Experimentally, YAlO3 (perovskite, Pnma) has a formation enthalpy of -1813.4 kJ/mol, or -3.7589 eV/atom (298 K). At the LDA level, cubic perovskite YAlO3 [Pm-3m] shows an E_form of -3.6 eV atom⁻¹.
According to r²SCAN, ordered Zr0.5Hf0.5O2 [P21212] has an E_form of -3.8 eV atom⁻¹.
According to PBE+U, KHoCrO4 [P212121] has an E_form of -2.7 eV atom⁻¹.
According to PBE+U, LiMnInF6 [P321] has an E_form of -3.0 eV atom⁻¹.
According to r²SCAN, ScAl2InO6 [R3] has an E_form of -3.1 eV atom⁻¹.
At the rev-vdW-DF2 level, SiPI [P3m1] shows an E_form of -0.1 eV atom⁻¹.
At the GGA-PBE level, niobium monoarsenide (NbAs) [I41md] shows an E_form of -0.7 eV atom⁻¹.
Experiment gives MgTiO3 (R-3) a formation enthalpy of -1570 kJ/mol (298 K, Kubaschewski's thermochemical tables). At the r²SCAN level, geikielite (magnesium titanium trioxide) (remark: doubtful: it includes the strain energy of another functional's geometry) shows an E_form of -3.3 eV atom⁻¹.